DFT results

Crystal	Symmetry	Theory	Result	lab value
iron oxychloride	Pmmn, #59	LDA	ΔHf -1.15 eV atom⁻¹	formation enthalpy -414.2 kJ/mol, or -1.431 eV/atom (powder, 298 K, calorimetry)
B1 lutetium nitride	-	LAK	mean atomic volume 13.7 Å³ per atom	volume 13.53 Å³/atom (diffraction)